Within DFT-PBE, In₂B₂N₃Sb (Amm2) is found to have an E_form of 0.24 eV/atom. Pb₄SnS₃Se₂ (I4mm) was studied in DFT-r2SCAN, where its E_form equals -0.62 eV/atom. Within DFT (LDA), ScPb₂BiO₆ (Fm3̄m) (remark: doubtful) is found to have an orientationally averaged effective hole mass (harmonic average) of 1.493 m0. Mg₃Zn₂O₅ (C2/m) (-3% uniaxial strain along [001]) was studied in DFT-PBE (remark: doubtful), where its orientationally averaged effective hole mass (harmonic average) equals 0.951 m0. Within rigid-ion Morse (force field), SnSiO₄ (Cmmm) is found to have a lowest zone-center optical phonon frequency (negative if imaginary) of -217.5 1/cm. Sc2InAlN4 (C2/m) was studied in DFT-PBEsol (remark: doubtful), where its electron effective mass equals 0.60 m0. Zn₄S₂SeTe (P3m1) (P3m1 order with 40% unlike pairs) was studied in DFT-PBEsol, where its lattice parameter a equals 3.955 Å, its c lattice constant equals 13.02 Å, its calculated density equals 5.014 g/cc and its ⟨dNN⟩ equals 2.374 Å. Within DFT-PBEsol, Hf5Nb3C8 (P4/mmm) (-1.5% biaxial strain in the (100) plane) is found to have a volume per atom of 11.5 A^3/atom. GeSi₅N₈ (Pm) (-1% biaxial strain in the (001) plane) was studied in DFT-PBEsol, where its calculated lowest direct band-gap energy E_dir equals 4.212 eV. tin carbide (SnC) (P6₃mc) was studied in PBE0, where its calculated lowest direct band-gap energy E_dir equals 2.203 eV. Experimentally, unstrained Ge (4-layer polytype, P63/mmc) has a highest zone-centre phonon of 299 cm⁻¹ (powder, Raman). Within DFT (LDA), hexagonal-diamond Ge (P63/mmc) (+1% uniaxial strain along [11-20]) (remark: without LO-TO splitting) is found to have a highest-frequency Γ mode without LO–TO splitting of 296 1/cm. Within DFT-PBE, Sc₅N₄P (I4/m) is found to have a calculated bandgap energy of 0.00 eV. Hf₃NbS₈ (P2/m) (+1.5% uniaxial strain along [010]) was studied in r²SCAN+D3(BJ), where its energy relative to the unstrained structure equals 2.131 meV per atom and its σ (uniaxial, tension positive) equals 2.155 GPa. Within rev-vdW-DF2, Li₅PS₄Cl₂ (Amm2) (-1.5% uniaxial strain along [010]) is found to have a calculated lowest direct band-gap energy E_dir of 2.575 eV. TaCoAgZn (P4mm) (at 8 GPa) was studied in DFT-PBEsol, where its D(E) averaged from about 0.2 eV below to about 0.2 eV above EF equals 0.796 states/eV per atom. Within MACE-MPA-0 (machine-learned potential), CaHfCd₄Sb₄ (P2/m) (remark: doubtful: it relaxed to a cell whose proportions differ from the given one's by over 8%; without LO-TO splitting) is found to have a highest-frequency Γ mode without LO–TO splitting of 150 1/cm.